Simulation summary

When Ce2LaGeN5 (space group I4/mcm) is calculated with r²SCAN, the theoretical least direct gap is 1.03 eV. When TiCe3Li3S8 (space group R-3m) is calculated with HSE, the theoretical least direct gap is 2.05 eV. When Ta2Al2Sr4Li2ON8 (space group P2_1/c) is calculated with HSE, the theoretical least direct gap is 3.90 eV, the theoretical band gap with spin-orbit coupling is 3.76 eV and the theoretical least direct gap with spin-orbit coupling is 3.90 eV. We ran r2SCAN+rVV10 on SrAg2SnSe2S2 (space group C2) and found that its theoretical least direct gap is 0.80 eV and its theoretical band gap with spin-orbit coupling is 0.31 eV. We ran HSE on NpTlRb2Br6 (space group P2_1/c) and found that its theoretical least direct gap is 3.73 eV. When TiGa4O8 (space group C2/m) is calculated with GW (G0W0@r2SCAN), the theoretical least direct gap is 4.84 eV, the quasiparticle weight at valence top is 0.75, the quasiparticle weight at conduction bottom is 0.75, the theoretical band gap with spin-orbit coupling is 4.82 eV and the theoretical least direct gap with spin-orbit coupling is 4.84 eV. We ran HSE on germanium(II) selenide (space group R-3m) and found that its theoretical least direct gap is 0.40 eV, its theoretical band gap with spin-orbit coupling is 0.22 eV and its theoretical least direct gap with spin-orbit coupling is 0.38 eV. When GeSe (orthorhombic layered, Pnma) is measured, the smallest direct gap is 1.21 eV (300 K, photoreflectance). When GeSe (orthorhombic, Pnma) is measured, the band gap is 1.1 eV (indirect). We ran HSE on SrRb2CsCl5 (space group Immm) and found that its theoretical least direct gap is 5.85 eV and its theoretical band gap with spin-orbit coupling is 5.85 eV. When MgTe6O13 (space group R-3) is calculated with HSE, the theoretical least direct gap is 4.36 eV, the theoretical band gap with spin-orbit coupling is 4.20 eV and the theoretical least direct gap with spin-orbit coupling is 4.27 eV. We ran r2SCAN+rVV10 on C7H11NOS (space group P-1) and found that its theoretical least direct gap is 4.20 eV. We ran HSE on Ag2AsS2 (space group Pc) and found that its theoretical least direct gap is 1.38 eV and its theoretical band gap with spin-orbit coupling is 1.35 eV. When CaMn6SiO12 (space group I41/acd) is calculated with HSE, the theoretical least direct gap is 2.31 eV.